According to PET-OMat-S (machine-learned potential), Ni₂CuIn (#38) (remark: without LO-TO splitting) has a highest zone-center phonon of 245 cm⁻¹.
At the Stillinger-Weber (force field) level, wurtzite CdSe (P63mc) (-0.5% uniaxial strain along [0001]) shows a lowest optical phonon at the zone centre (negative if imaginary) of 73.99 cm⁻¹.
At the PET-OMat-S (machine-learned potential) level, GaP (R-3m) shows a shear modulus (Hill average) of 46.75 GPa, a Young's modulus (Hill average) of 113.8 GPa and an energy relative to the Pa-3 structure of -35.77 meV/atom. Measurements on GaP (F-43m) find a shear modulus of 55.3 GPa (isotropic average of measured elastic constants) and a Young's modulus of 142 GPa.
At the PET-OMat-S (machine-learned potential) level, Co₂AgCu (#10) (remark: without LO-TO splitting) shows a highest zone-center phonon of 271 cm⁻¹.
At the DFT-PBEsol level, hexagonal Pt₂Si (biaxially strained by -4.5% in the (0001) plane) shows a lattice constant a of 6.195 Å, a lattice constant c of 3.827 Å, a density of 16.38 g/cm³, a mean distance to the nearest neighbour of 2.356 Å, a shortest distance from Pt to its first shell of neighbours of 2.309 Å and a strain normal to the (0001) plane of 7.885 %. In the lab, unstrained Pt2Si (Fe2P type, P-62m) shows a = 6.44, c = 3.573 Å. In the lab, unstrained Pt2Si (β, Fe2P type, P-62m) shows a density of 16.271 g/cm³ (X-ray density).
According to DFT-PBEsol, TiCoCuPt (#99) has a volume of 13.0 Å³ per atom.
At the SevenNet-0 (machine-learned potential) level, Nb4N (Pm-3m) shows a volume of 16.3 Å³ per atom.
At the DFT (LDA) level, WSSe (#164) shows a formation energy of -0.82 eV per atom.
According to DFT-PBE, Ta₂Se₈I (#97) has a volume of 28.3 Å³ per atom.
At the DFT-HSE06 level, HgCd2S2Se (P3m1) (-2.4% biaxial strain in the (0001) plane) shows a calculated band gap of 1.14 eV.
At the PET-OMAD-S (machine-learned potential) level, TiTa (#65) ([100] axis strained uniaxially by -2.4%) shows an energy relative to the unstrained cell of 1.073 meV/atom and a uniaxial stress, positive in tension of -0.765 GPa.
At the DFT-PBE level, cuprite (Cu₂O) shows a volume of 13.3 Å³ per atom. Measurements on it find a volume of 12.96 Å³/atom (diffraction).
According to DFT-PBEsol, BaSrZrNbO₆ (#216) has a density of states within about 0.2 eV of the Fermi level of 0.198 states/eV per atom.
According to GFN1-xTB (tight binding), ordered Si₀.₅Ge₀.₅ (#186) has a volume of 23.0 Å³ per atom.
At the DFT-PBE level, a two-dimensional (2D) nanosheet of ordered VS₀.₅Se₁.₅ (cell parameters taken from W₂SSe₃) (remark: doubtful) shows a work function of 5.37 eV.
According to SCAN, a two-dimensional (2D) nanosheet of TlI (ε_biax = +1.5% in plane) has an energy relative to the unstrained cell of 2.560 meV/atom and a mean in-plane stress, positive in tension of 0.453 N/m.
According to DFT-PBEsol, CaCd₉Co₂ (#191) has a density of 8.209 g/cm³, a mean distance to the nearest neighbour of 2.773 Å, a lattice constant a of 9.124 Å, a lattice constant c of 3.282 Å and a mean distance from the Cd site to its first shell of neighbours of 2.970 Å.
According to DFT-PBEsol, Fe₁₅Co (#221) ([001] axis strained uniaxially by +1%) has a density of states within about 0.4 eV of the Fermi level of 0.840 states/eV per atom, a spin polarisation near the Fermi level of 25.77 %, a largest spin moment on one atom of 2.338 μB, an energy relative to the unstrained cell of 0.712 meV/atom and a uniaxial stress, positive in tension of 1.974 GPa.
At the PET-OMAD-S (machine-learned potential) level, IrPtGeSi (#6) (biaxially strained by +1.5% in the (001) plane) shows a volume of 15.3 Å³ per atom.
According to DFT (LDA), NaYAsBr (#160) has a lowest optical phonon at the zone centre (negative if imaginary) of 75.49 cm⁻¹.
According to AM05, LaPb₃ (#221) (cell parameters taken from LaSn₃) has a density of states within about 0.2 eV of the Fermi level of 0.611 states/eV per atom.
According to EAM (force field), MoCoAl₁₀ (#148) (remark: doubtful: it relaxed to a cell whose proportions differ from the given one's by over 8%; without LO-TO splitting) has a highest zone-center phonon of 298 cm⁻¹.
According to MACE-MPA-0 (machine-learned potential), Mo₂Ta₂CN₃ (#156) has a volume of 10.7 Å³ per atom.
At the DFT-PBEsol level, ordered Mg₀.₂₅Cd₀.₅Zn₀.₂₅O (#8) shows a calculated band gap of 0.38 eV.